Calculated properties

HfZrO4 (space group I-4m2) by PET-OMat-S (machine-learned potential) => elastic constant C44 33.41 GPa
cubic PtSe (space group F-43m, no. 216) by PET-MAD-S 1.6 (machine-learned potential) => volume 22 Å³ per atom
monoclinic TaAsO (space group C2/m, no. 12) by GGA-PBEsol => formation energy -1.2 eV per atom
tetragonal Co2Cu (space group I4/mmm, no. 139) by SevenNet-0 (machine-learned potential) => elastic constant C11 34.40 GPa, elastic constant C12 132.5 GPa, elastic constant C13 95.89 GPa, elastic constant C33 127.8 GPa, elastic constant C44 -71.50 GPa
TiSO5 (space group Pnma), -0.8% biaxial strain in the (001) plane by GGA-PBEsol => lattice constant a 11.02 Å, lattice constant b 5.213 Å, lattice constant c 6.639 Å, density 2.785 g/cm³, mean distance to the nearest neighbour 1.559 Å, shortest distance from S to its first shell of neighbours 1.462 Å; vs measured: TiSO5 (Pnma): a = 10.953, b = 5.152, c = 6.426 Å (298 K, diffraction, on the paper's own axes); unstrained TiSO5 (orthorhombic, Pmn21): density 2.96 g/cm³
Th2CeO6 (space group Immm) by MACE-MPA-0 (machine-learned potential) => volume 14 Å³ per atom
VGe3 (space group Pm-3n), +1.5% uniaxial strain along [111], other dimensions held by GGA-PBE => density of states within about 0.2 eV of the Fermi level 0.546 states/eV per atom, largest spin moment on one atom 1.432 μB
α-magnesium metal by r²SCAN => volume 22 Å³ per atom; vs measured: volume 23.24 Å³/atom (diffraction)
tetragonal HfCuGe (space group I4/mmm, no. 139) by vdW-DF2 => density of states within about 0.2 eV of the Fermi level 0.265 states/eV per atom
Ga2SeS, sheet, +4.5% biaxial strain in its plane by GGA-PBEsol => mean distance to the nearest neighbour 2.444 Å, height between the outermost atoms 4.566 Å, shortest distance from Ga to its first shell of neighbours 2.419 Å, longest distance from Ga to its first shell of neighbours 2.491 Å
SnGe3Se2S2 (space group Pm), +1.5% biaxial strain in the (001) plane by rev-vdW-DF2 => longest distance from Se to its first shell of neighbours 3.317 Å, strain normal to the (001) plane -0.676 %
orthorhombic Hf2SnGeO8 (space group Immm, no. 71), uniaxial [100] strain of +2.4%, laterally clamped by GGA-PBEsol => lowest optical phonon at the zone centre (negative if imaginary) 52.13 cm⁻¹, mean electronic relative permittivity 4.725, long-wavelength refractive index (mean over directions) 2.174